DFT results

formula & symmetry & lab value & theory & G-modulus [GPa] & Young's modulus [GPa] & Poisson coefficient & volumetric mass density [g/cm³] & incompressibility K [GPa] & universal anisotropy index A^U \\
\hline
rock-salt MgSe & Fm-3m & density = 4.21 g/cm³ (rock salt), bulk modulus = 62.8 GPa (powder, energy-dispersive X-ray diffraction under pressure) & r²SCAN & 46.5 & 113 & 0.22 & 4.18 & 66.2 & 0.01 \\
NSi3Zr5 & P63/mcm, No. 193 & - & r²SCAN & 109 & 265 & 0.22 & 6.04 & 157 & 0.02 \\
MgMo2O4 & Cm, No. 8 & - & r2SCAN+U & 55.9 & 148 & 0.32 & 5.70 & 119 & 1.0 \\
C6H8N4O2 & P21/c, No. 14 & - & r2SCAN+rVV10 & 18.4 & 45.7 & 0.24 & 1.81 & 24.7 & 2.3 \\
HfRh4 & I4/m, No. 87 & - & r²SCAN & 110 & 286 & 0.30 & 13.2 & 239 & 0.51 \\
Sc8Cu2Au & C2/m & - & r²SCAN & 33.0 & 85.2 & 0.29 & 4.89 & 67.9 & 0.52 \\
BCuHf & Cmcm, No. 63 & - & r²SCAN & 118 & 292 & 0.24 & 11.3 & 186 & 0.53 \\
Ba5Cl2O9Ru2 & P63/mmc, No. 194 & - & r²SCAN & 23.6 & 62.2 & 0.32 & 4.96 & 56.4 & 1.4 \\
CuMoO6Te & P21212, No. 18 & - & r2SCAN+rVV10 & 35.5 & 90.3 & 0.27 & 5.53 & 59.8 & 1.2 \\
YZn17Zr & R3m, No. 160 & - & r²SCAN & 67.4 & 166 & 0.23 & 7.50 & 103 & 0.02 \\
C14H34N4O4 & P-1, No. 2 & - & r2SCAN+rVV10 & 7.0 & 18.6 & 0.33 & 1.27 & 13.8 & 6.0 \\
Ca2Ag3AuGa4 & P-4m2 & - & r²SCAN & 19.4 & 53.3 & 0.37 & 7.14 & 68.9 & 0.37 \\
TiMoGa & I4/mmm & - & r²SCAN & 52.4 & 142 & 0.35 & 7.35 & 163 & 7.8 \\
Cd3TeO6 & R-3 & - & r²SCAN & 42.3 & 114 & 0.35 & 6.88 & 126 & 0.34 \\
In2SeS2 & P-3m1 & - & r2SCAN+rVV10 & 21.9 & 55.6 & 0.27 & 5.24 & 33.2 & 2.9 \\
Ga2Ni6Tm3 & Im-3m, No. 229 & - & r²SCAN & 63.0 & 161 & 0.27 & 9.91 & 118 & 0.34 \\
La2Ru4IrB4 & Fmmm & - & r²SCAN & 82.7 & 216 & 0.31 & 9.64 & 187 & 0.17 \\
K2AuAsS4 & P21/m & - & r2SCAN+rVV10 & 9.7 & 25.3 & 0.30 & 3.79 & 20.4 & 2.7 \\
B6Ni21Ti2 & Fm-3m, No. 225 & - & r²SCAN & 102 & 269 & 0.32 & 8.26 & 249 & 0.01 \\
IrTa2V & Fm-3m, No. 225 & - & r²SCAN & 99.6 & 265 & 0.33 & 16 & 257 & 0.52 \\
La2OY2 & P4/mmm, No. 123 & - & r2SCAN+rVV10 & 38.5 & 94.0 & 0.22 & 5.91 & 54.3 & 0.40 \\
Au2Nb2Pt & Immm, No. 71 & - & r²SCAN & 75.4 & 201 & 0.34 & 15.3 & 204 & 1.9 \\
ordered CaPd2Sn0.5Ge1.5 & P-4m2, No. 115 & - & r²SCAN & 28.2 & 77.0 & 0.37 & 7.15 & 94.8 & 0.35 \\
AgAlCr4Te8 & F-43m & - & r2SCAN+rVV10 & 24.7 & 65.1 & 0.32 & 6.04 & 59.3 & 0.25 \\